K3MgCdBiO6 [C2] was studied in HSEsol, where its mean atomic volume equals 14.0 Å³/atom.

Within HSE06+BSE, nitrogen (N) [P63/mmc] (+1.5% [11-20] uniaxial strain) is found to have a lowest direct exciton binding energy of 6.227 eV, an excitation energy of the lowest-lying bright excitonic state of 7.436 eV and an index of refraction n at a wavelength of 589 nm accounting for electron-hole attraction of 1.390. Experiment gives unstrained N2 (solid) a refractive index of 1.22 (4 K).

Within HSE06, ZnAs2 [Pna21] (on the lattice of ZnP2) is found to have an average nearest-neighbor distance of 2.308 Å and a ⟨d_NN⟩ (As site, 4-fold coordination) of 2.334 Å.

the zirconium nickel oxide Zr3NiO [Cmcm] ((010)-plane biaxial strain: -0.75%) was studied in PBEsol (remark: without LO-TO splitting), where its ω_max(Γ) equals 436 1/cm.

Al2PSbO8 [Cmmm] was studied in HSE06, where its calculated min. direct gap equals 4.151 eV.

RaSrSTe [R3m] was studied in PBEsol, where its formation energy from the elements equals -1.85 eV atom⁻¹.

K2CdThTeS3 [Pm] was studied in PBEsol, where its static relative permittivity equals 12.6.

Within r2SCAN, CaSn2As [P4/mmm] (on the lattice of CaSn2Sb) (remark: without LO-TO splitting) is found to have an ω_max(Γ) of 162 1/cm.

B2PSb [R3m] was studied in r2SCAN, where its unit-cell edge length a equals 3.476 Å, its c lattice constant equals 34.10 Å, its ρ_calc equals 4.870 g/cm^3, its average nearest-neighbor distance equals 2.051 Å, its distance from antimony to the closest atom in its first coordination shell equals 2.177 Å and its longest center-to-vertex distance in the Sb coordination polyhedron equals 2.299 Å.

Within MACE-MPA-0+D3(BJ) (machine-learned potential), SrGeP2O8 [C2/m] (-1% uniaxial strain along [010]) is found to have a mean atomic volume of 12.4 Å³/atom. As measured, unstrained SrGeP2O8 (C2/c) has a volume of 12.17 Å³/atom (293 K, diffraction).

Be2Zn2SeTe3 [Cm] was studied in DD-r²SCANH, where its calculated band-gap energy equals 2.78 eV.

Ga3BN3P [P3m1] was studied in r2SCAN, where its lowest q = 0 optical phonon frequency ν_opt (minus sign if imaginary) equals 102.8 1/cm.

intermetallic Ir5Tl [Cmmm] (lattice fixed to that of Pt5Tl) was studied in HISS, where its D(E) averaged from about 0.2 eV below to about 0.2 eV above E_F equals 0.572 states/eV per atom.

Within PBEsol, NiAs-type palladium monotelluride ((10-10)-plane biaxial strain: +2.4%) is found to have a ρ(300 K) of 25.2 μΩ·cm. As measured, unstrained PdTe (NiAs-type hexagonal, P63/mmc) has a resistivity of 61.7 μΩ cm (single crystal, 300 K, four-probe resistivity).

Within r2SCAN, intermetallic V5Mo [Cmmm] is found to have a lowest q = 0 optical phonon frequency ν_opt (minus sign if imaginary) of 155.1 1/cm.

Within MACE-MPA-0 (machine-learned potential), L12 Fe3Pt [Pm-3m] (-1.2% biaxial strain in the (110) plane) is found to have a mean atomic volume of 12.9 Å³/atom. Experimentally, unstrained Fe3Pt (Pm-3m) has a volume of 12.97 Å³/atom (diffraction).

Within HSE06, L12 TaRh3 (-1.2% [001] uniaxial strain) is found to have a calculated band-gap energy of 0.00 eV.

Within vdW-DF-cx, InGa4N2As3 [R3m] (remark: doubtful: it includes the strain energy of another functional's geometry) is found to have a formation energy from the elements of -0.01 eV atom⁻¹.

Within rVV10, the magnesium mercury chloride MgHg2Cl6 [C2/m] is found to have a formation energy from the elements of -1.15 eV atom⁻¹.

Within PBEsol, intermetallic RhIn2 [Cmc21] is found to have a mean atomic volume of 21.7 Å³/atom.

Within PBEsol, the tungsten vanadium titanium carbide WVTiC3 [P-6] is found to have a lowest q = 0 optical phonon frequency ν_opt (minus sign if imaginary) of 145.6 1/cm.

Within PBEsol, rock-salt calcia [Fm-3m] (+0.8% [110] uniaxial strain) is found to have a lowest q = 0 optical phonon frequency ν_opt (minus sign if imaginary) of 268.4 1/cm, a direction-averaged optical dielectric constant of 3.851 and a directionally averaged long-wavelength refractive index of 1.962. As measured, unstrained CaO (Fm-3m) has an electronic permittivity of 3.28 (square of refractive index, labelled sodium D line). As measured, unstrained CaO (cubic, Fm-3m) has a refractive index of 1.83 (at 589 nm, light microscopy).

C49-titanium disilicide ((100) plane strained biaxially by +2%, remaining dimensions unchanged) was studied in PBEsol+DMFT, where its largest persistent d-electron local moment in the paramagnet equals 0.094 μ_B, its largest equal-time local magnetic moment of any d shell equals 1.632 μ_B and its QP mass enhancement equals 1.108.

Within LDA, germanium monosulfide (GeS) [P3m1] ((0001)-plane biaxial strain: +1%) (remark: doubtful: it relaxed to a cell whose proportions differ from the given one's by over 8%) is found to have a strain energy of 1.307 meV atom⁻¹ and a mean biaxial stress (tension positive) of 1.017 GPa.